Calculated properties

CaF2-type cobalt disilicide by DFT (LDA) => V/N 12.3 Å³/atom; vs expt.: volume 12.87 Å³/atom (diffraction)
CSi2N4 in P21/m, monoclinic, [010] axis strained uniaxially by +2% by GFN1-xTB (tight binding) => V/N 9.5 Å³/atom
Al3PAs2 in Cm, monoclinic by WC => V/N 22.1 Å³/atom
Ga4Te3Se in P-3m1, trigonal, P-3m1 chemical order, 0% hetero-pairs by r2SCAN+D3(BJ) => V/N 29.0 Å³/atom
L10 CoPt in P4/mmm, tetragonal by vdW-DF-C09 => V/N 13.0 Å³/atom; vs expt.: volume 13.34 Å³/atom (diffraction)
GaAlO3 in R-3, rhombohedral by SevenNet-0+D3(BJ) (machine-learned potential) => V/N 9.3 Å³/atom
Sc2InAlN4 in Cmmm by DFT (PBE) => V/N 11.2 Å³/atom
V3B4 in Immm, orthorhombic by DFT (PBEsol) => V/N 8.3 Å³/atom; vs expt.: volume 8.62 Å³/atom (295 K, diffraction)
aluminium sulphide in Cc, monoclinic by DFT (PBEsol) => V/N 21.2 Å³/atom
AlB3N4 in Imm2, orthorhombic, pressurized to 6 GPa by PET-OMat-S+D3(BJ) (machine-learned potential) => V/N 9.1 Å³/atom
orthorhombic TiNiSi, -1.5% (010) biaxial strain by DFT (PBEsol) => V/N 12.6 Å³/atom; vs expt.: unstrained TiNiSi (Pnma): volume 13.19 Å³/atom (diffraction)
HfTiV2O8 in P2 by MACE-MPA-0 (machine-learned potential) => V/N 12.3 Å³/atom
B2 LaMg in Pm-3m, cubic by DFT (r2SCAN) => V/N 31.5 Å³/atom; vs expt.: volume 31.17 Å³/atom (diffraction)
SnZrO3 in P4mm by DFT (r2SCAN) => V/N 14.5 Å³/atom
CoRu3Si4 in Pm, monoclinic, pressurized to 2 GPa by DFT (PBE) => V/N 13.1 Å³/atom
HgCdSTe in R3m, rhombohedral, pressurized to 0.5 GPa by CHGNet 0.3.0 (machine-learned potential) => V/N 30.6 Å³/atom
Mg4SSe2Te in Cm by DFT (r2SCAN) => V/N 26.9 Å³/atom
aluminium phosphide in P63/mmc, hexagonal by DFT (LDA) => V/N 23.8 Å³/atom
TiV3O8 in P2/m, -1.5% biaxial strain in the (001) plane by DFT (PBEsol) => V/N 9.7 Å³/atom
B2NAs in P3m1, trigonal by GFN1-xTB (tight binding) => V/N 9.8 Å³/atom
V6Cu2CO in P4/mmm, tetragonal by PET-OMAD-S (machine-learned potential) => V/N 11.6 Å³/atom
half-Heusler HfNiSi, -1.5% (001) biaxial strain by PW91 => V/N 15.9 Å³/atom
KLiSe in P4/nmm, tetragonal, [100] axis strained uniaxially by +1.6% by PET-OMat-S (machine-learned potential) => V/N 25.1 Å³/atom; vs expt.: unstrained KLiSe (P4/nmm): volume 24.62 Å³/atom (diffraction)
Zn2STe in P3m1, trigonal, P3m1 chemical order, 25% hetero-pairs by Stillinger-Weber (force field) => V/N 24.1 Å³/atom
Mo2S2SeTe in P3m1, trigonal, [0001] axis strained uniaxially by -2% by PET-MAD-S 1.6+D3(BJ) (machine-learned potential) => V/N 19.8 Å³/atom
palladium diarsenide in I4/mmm, tetragonal, +1.2% (001) biaxial strain by vdW-DF-cx => V/N 17.9 Å³/atom; vs expt.: unstrained PdAs2 (Pa-3): volume 17.87 Å³/atom (diffraction)
CoNiGeSi in P21, monoclinic, -0.5% (100) biaxial strain by DFT (LDA) => V/N 11.2 Å³/atom
NbVZn6 in P4/mmm, tetragonal, +3% (001) biaxial strain by SevenNet-0 (machine-learned potential) => V/N 15.1 Å³/atom
TaSbCl in P3m1, trigonal by PBE+D3(BJ) => V/N 21.5 Å³/atom
HfCoGe2Si2 in R3m, rhombohedral, -2% (11-20) biaxial strain by AM05 => V/N 15.6 Å³/atom
Ba2SnNbO6 in P4/mmm, tetragonal by SevenNet-l3i5 (machine-learned potential) => V/N 14.7 Å³/atom
CsRbZrI6 in F-43m, cubic by DFT (PBEsol) => V/N 42.1 Å³/atom